Sb₂Se₂Te (R3m) (+2% biaxial strain in the (0001) plane, other dimensions held) was studied in DFT-HSE06 (remark: doubtful: the step to a band edge, which was taken from another method's bands, may not hold here), where its calculated band gap equals 0.29 eV.

Co₂FeCd (Fm3̄m) was studied in DFT-PBE, where its calculated band gap equals 0.00 eV.

SrNiOTe (Cmcm) was studied in DFT-PBE, where its calculated band gap equals 0.00 eV.

ZrW₂ (Fd3̄m) (-2.4% biaxial strain in the (001) plane) was studied in PW91+SOC, where its calculated band gap equals 0.00 eV. As measured, unstrained ZrW2 (Fd-3m) has a band gap of 0 eV (a metal, no gap).

Within TPSS, HfTaV₂Si₄ (Pmmm) is found to have a calculated band gap of 0.00 eV.

Within HSE06@PBE, Ga₂AlN₃ (P3m1) (+1% biaxial strain in the (0001) plane) is found to have a calculated band gap of 3.37 eV. Measurements on Ga2AlN3 (alloy, P63mc) find a band gap of 4.09 eV (film, photoluminescence peak).

Within DFT-HSE06, Hg2Zn4Se3Te3 (P3m1) (+6.75% shear strain between [11-20] and [0001]) is found to have a calculated band gap of 0.30 eV.

ordered Ta₀.₅Nb₀.₅WO₄ (Cmm2) (+1% biaxial strain in the (010) plane) was studied in DFT-PBEsol, where its calculated band gap equals 0.00 eV.

Within GW (G0W0@PBE), MgTe (P6₃/mmc) (at 2 GPa) is found to have a calculated band gap of 1.66 eV. In experiments on MgTe (F-43m) at ambient pressure, the band gap is 3.67 eV (2 K).

ordered Mg₀.₇₅Zn₀.₂₅O (Cmmm) was studied in DFT (LDA), where its calculated band gap equals 3.37 eV.

TaSn (P6₃mc) was studied in SCAN, where its calculated band gap equals 0.00 eV.

Within HSE06@PBE, NaAgClBr (R3m) is found to have a calculated band gap of 3.55 eV.

ordered Cd₀.₅Zn₀.₅S (Pm) was studied in PBE0@PBE, where its calculated band gap equals 3.17 eV.

Within DFT-HSE06, SrCaTiSnO₆ (Pmmm) is found to have a calculated band gap of 4.46 eV.

ordered W₀.₇₅Mo₀.₂₅O₃ (Pmm2) (-4.5% biaxial strain in the (001) plane) was studied in HSE06@PBE, where its calculated band gap equals 1.89 eV.

ordered PbHf₀.₅Zr₀.₅O₃ (R3m) (+2.4% biaxial strain in the (11-20) plane) was studied in HSE06@PBE, where its calculated band gap equals 4.44 eV.

ScGaO₃ (R32) was studied in DFT-r2SCAN, where its calculated band gap equals 4.54 eV.

ReSSe (P3̄m1) (+2% biaxial strain in the (0001) plane) was studied in rev-vdW-DF2, where its calculated band gap equals 0.00 eV. Measurements on unstrained ReSSe (alloy, P-1) find an optical gap of 1.39 eV (exciton peak in optical absorption).

Within DFT (LDA), arsenopyrite (FeAsS) (-1% biaxial strain in the (100) plane) is found to have a calculated band gap of 0.79 eV. As measured, unstrained FeAsS (P21/c) has a band gap of 0.78 eV.

Within DFT-PBE, TaTi₃Zn₂Si₂ (Fmm2) is found to have a calculated band gap of 0.00 eV.

TiSi₂C₃ (I4̄m2) (-2% biaxial strain in the (001) plane) was studied in DFT-r2SCAN, where its calculated band gap equals 1.08 eV.

PdNi (R-3m) was studied in rSCAN, where its calculated band gap equals 0.00 eV.

Within DFT-PBEsol, C₂SiN₄ (Cc) (+2.25% shear strain between [010] and [001]) (remark: doubtful: the k-points may have missed a band edge, or a crossing of bands) is found to have a calculated band gap of 1.46 eV.

ordered Sn₀.₂₅Si₀.₂₅Ge₀.₅ (P4̄m2) (-1% biaxial strain in the (001) plane) was studied in RPBE, where its calculated band gap equals 0.00 eV.